## KPb₂Cl₅ in P2₁/c, no. 14
revTPSS results
remark: it relaxed far from the starting structure
C33: 34.6 GPa
C44: 11.7 GPa
C66: 13.8 GPa

## CdCl2-type NiI₂ in R3̄m, no. 166
PBE+U results
unit cell dimension a: 4.015 Å
lattice parameter c: 23.000 Å
expt.: a = 3.895, c = 19.63 Å (CdCl2 type, X-ray diffraction)

## orthorhombic LaScO₃
revPBE results
calculated Eg: 3.92 eV
expt.: band gap = 6.0 eV (onset of optical conductivity)

## Sm-211 (BaSm₂CuO₅)
r2SCAN+D4 results
remark: 4f moments left out
spin contribution to the Cu magnetic moment: 0.62 Bohr magnetons

## CoF₂ in P4₂/mnm, no. 136
r2SCAN0 results
cell volume per atom: 11.5 Å^3/atom
expt.: volume = 11.68 Å³/atom (diffraction)

## KBO₂ in R3̄c, no. 167
vdW-DF2 results
calculated Eg: 3.97 eV

## wurtzite MgTe
DFT-HSE06 results
calculated smallest valence-to-conduction band separation at the same k-point: 3.30 eV
expt.: band gap = 3.49 eV (β, wurtzite, direct)

## PbCl2-type SnCl₂, geometry: r2SCAN-rVV10
TASK results
calculated Eg: 4.41 eV
expt.: band gap = 3.9 eV (300 K, diffuse reflectance)

## cubic BaTiO₃ in Pm3̄m, no. 221
vdW-DF3-opt2 results
unit cell dimension a: 3.990 Å
expt.: a = 4.01 Å (cubic perovskite, just above 120 C)

## LuFe₂O₄ in R3̄m, no. 166
RPBE results
cell volume per atom: 12.7 Å^3/atom
expt.: volume = 12.34 Å³/atom (diffraction)

## RbCuZrS₃ in Cmcm, no. 63
LAK results
cell volume per atom: 23.2 Å^3/atom

## CaTi2O4-type MgCr₂O₄
DFT-HSE06 results
remark: in its own antiferromagnetic order
net magnetization: 0.00 μ_B/atom

## monoclinic NiP₂
vdW-DF2 results
calculated Eg: 0.60 eV
expt.: band gap = 0.5 eV (monoclinic, polycrystal, thermal gap extrapolated to 0 K, resistivity vs temperature)

## Si
revTPSS results
calculated Eg: 0.55 eV
expt.: band gap = 1.12 eV (cubic, 298 K)

## PrRu₄P₁₂ in Im3̄, no. 204
revPBE results
C33: 285 GPa
C44: 101 GPa
C66: 101 GPa

## HgIn₂Te₄ in I4̄2m, no. 121, geometry: r2SCAN-rVV10
DFT-PBEsol results
remark: on the structure from r²SCAN+rVV10, of the electrons alone, at long wavelengths
RI: 3.46
Δn: 0.0693